* PbSb₂S₄ (R-3m): r²SCAN+rVV10 density 5.535 g/cm3, mean NN distance 2.772 Å, a-axis lattice constant 3.965 Å, c 38.28 Å, Sb-site bond length averaged over the 6 nearest neighbours 2.785 Å [measured: PbSb2S4 (zinckenite, P63): density 5.16 g/cm³ (natural mineral, specific gravity)]
* Nb₂NaRbO₆ (Pm): r²SCAN density 4.947 g/cm3, mean NN distance 2.059 Å, Rb-site bond length averaged over the 12 nearest neighbours 2.894 Å
* NaPH₂ (Imm2): HSE density 1.480 g/cm3, mean NN distance 1.736 Å, a-axis lattice constant 4.008 Å, lattice parameter b 4.834 Å, c 6.482 Å, Na-site bond length averaged over the 12 nearest neighbours 2.942 Å
* InBPSb (Pmm2): r²SCAN density 5.367 g/cm3, mean NN distance 2.330 Å, a-axis lattice constant 3.255 Å, lattice parameter b 3.514 Å, c 15.06 Å, B-site bond length averaged over the 4 nearest neighbours 2.063 Å
* chalcopyrite-type CuPN₂: GGA-PBEsol density 5.374 g/cm3, mean NN distance 1.757 Å, a-axis lattice constant 4.419 Å, c 7.756 Å, Cu-site bond length averaged over the 4 nearest neighbours 2.066 Å [measured: a = 4.503, c = 7.616 Å (powder X-ray diffraction)]
* Zn₂RhSc₂La (I4mm): r²SCAN density 6.258 g/cm3, mean NN distance 2.896 Å, a-axis lattice constant 4.823 Å, c 21.10 Å, mean Sc–neighbor distance (8 nearest neighbors) 2.950 Å, mean La–neighbor distance (8 nearest neighbors) 3.061 Å
* Ru₂ZrSi (Fm-3m), -3% uniaxial strain along [001]: r²SCAN density 9.183 g/cm3, mean NN distance 2.664 Å, shortest Ru–neighbor distance in the first coordination shell 2.664 Å, maximum first-shell Ru–neighbour separation r_max 2.664 Å, mean strain normal to the load axis 0.767 %
* CuCdAlTe3 (Cm): r²SCAN density 5.438 g/cm3, mean NN distance 2.626 Å, a-axis lattice constant 14.52 Å, lattice parameter b 4.366 Å, c 6.241 Å, conventional-cell β 115.3 degrees
* SnIn₂F₄ (I4/mmm): rVV10 density 5.208 g/cm3, mean NN distance 2.492 Å, a-axis lattice constant 4.115 Å, c 15.98 Å, Sn-site bond length averaged over the 8 nearest neighbours 2.535 Å
* SnAu₄Cu (C2/m): GGA-PBEsol density 15.64 g/cm3, mean NN distance 2.715 Å, a-axis lattice constant 9.493 Å, lattice parameter b 3.515 Å, c 6.614 Å, conventional-cell β 111.1 degrees
* In₂BNSb₂ (Cm): r²SCAN density 6.252 g/cm3, mean NN distance 2.044 Å, a-axis lattice constant 12.88 Å, lattice parameter b 3.889 Å, c 5.769 Å, conventional-cell β 113.7 degrees
* Ga4BSb5 (Imm2): r²SCAN density 5.647 g/cm3, mean NN distance 2.508 Å, a-axis lattice constant 4.209 Å, lattice parameter b 21.08 Å, c 5.956 Å, B-site bond length averaged over the 4 nearest neighbours 2.373 Å
* TiC (P-6m2): r²SCAN density 4.625 g/cm3, mean NN distance 2.210 Å, a-axis lattice constant 3.040 Å, c 2.686 Å, C-site bond length averaged over the 6 nearest neighbours 2.210 Å [measured: TiC (face-centred cubic, Fm-3m): density 4.93 g/cm³ (298 K)]
* Mg2AuN (R3m): r²SCAN density 7.542 g/cm3, mean NN distance 2.299 Å, a-axis lattice constant 3.181 Å, c 19.57 Å, Mg-site bond length averaged over the 3 nearest neighbours 2.108 Å
* CsGeTlCl₆ (P312): r²SCAN density 3.236 g/cm3, mean NN distance 2.720 Å, a-axis lattice constant 6.892 Å, c 7.768 Å, Ge-site bond length averaged over the 6 nearest neighbours 2.682 Å
* Hf3Si5C8 (P3m1): r²SCAN density 6.464 g/cm3, mean NN distance 1.934 Å, a-axis lattice constant 3.255 Å, c 21.62 Å, Hf-site bond length averaged over the 4 nearest neighbours 2.112 Å
* InZnAgSeS₂ (P1): r²SCAN density 5.007 g/cm3, mean NN distance 2.414 Å, a-axis lattice constant 7.052 Å, lattice parameter b 7.073 Å, c 7.080 Å, mean S–neighbor distance (4 nearest neighbors) 2.456 Å
* Ir₇Mn (Fm-3m): r²SCAN (remark: not the ground state) density 20.61 g/cm3, mean NN distance 2.712 Å, a-axis lattice constant 7.670 Å, Mn-site bond length averaged over the 12 nearest neighbours 2.712 Å
* In₅AuS₄Se₄ (P-42m): r²SCAN density 5.285 g/cm3, mean NN distance 2.538 Å, a-axis lattice constant 5.749 Å, c 11.55 Å, Au-site bond length averaged over the 4 nearest neighbours 2.615 Å
* NaRbGe₂H₆ (Pm): r²SCAN density 2.479 g/cm3, mean NN distance 1.804 Å, a-axis lattice constant 5.015 Å, lattice parameter b 5.470 Å, c 6.628 Å, conventional-cell β 106.9 degrees
* Al₃In₄N₇ (R3m): HSE density 5.721 g/cm3, mean NN distance 1.986 Å, a-axis lattice constant 3.332 Å, c 57.82 Å, N-site bond length averaged over the 4 nearest neighbours 2.052 Å
* IrFeSrP₂ (I-4m2): r²SCAN density 7.467 g/cm3, mean NN distance 2.471 Å, a-axis lattice constant 3.876 Å, c 11.77 Å, Ir-site bond length averaged over the 4 nearest neighbours 2.276 Å
* NiRhSi4 (P4/mmm): r²SCAN density 5.440 g/cm3, mean NN distance 2.360 Å, mean Ni–neighbor distance (8 nearest neighbors) 2.347 Å, mean Rh–neighbor distance (8 nearest neighbors) 2.426 Å
* Sc₂Sr₂O₅ (C2/m): r²SCAN density 4.319 g/cm3, mean NN distance 2.113 Å, a-axis lattice constant 11.49 Å, lattice parameter b 4.149 Å, c 6.101 Å, conventional-cell β 114.1 degrees